Formula, Space group, System, Method, Result, measured
Sr2ScO3Cl, #129, -, r2SCAN meta-GGA, unit-cell edge length a 4.080 Å; c lattice constant 14.12 Å; calculated density 4.290 g cm⁻³; average distance from each atom to its closest neighbor 2.289 Å, "a = 4.081, c = 14.111 Å (single crystal, X-ray diffraction)"
GaAlB3N5, #160, at a pressure of 20 GPa, HSE06 hybrid DFT, unit-cell edge length a 2.732 Å; c lattice constant 33.91 Å; calculated density 4.527 g cm⁻³; average distance from each atom to its closest neighbor 1.593 Å; min. B–1NN distance 1.480 Å; longest B bond length in the first coordination shell 1.656 Å, -
Ti6AlSiC4, #187, -, r2SCAN meta-GGA, unit-cell edge length a 3.069 Å; c lattice constant 18.14 Å; calculated density 4.379 g cm⁻³; average distance from each atom to its closest neighbor 2.216 Å, "Ti3Si0.5Al0.5C2 (alloy, P63/mmc): density = 4.35 g/cm³ (polycrystal, 298 K)"
ScS, #194, -, r2SCAN meta-GGA, unit-cell edge length a 3.615 Å; c lattice constant 6.369 Å; calculated density 3.548 g cm⁻³; average distance from each atom to its closest neighbor 2.625 Å; average bond length from S to its 6 closest atoms 2.625 Å, "ScS (NaCl type, Fm-3m): density = 3.66 g/cm³ (298 K)"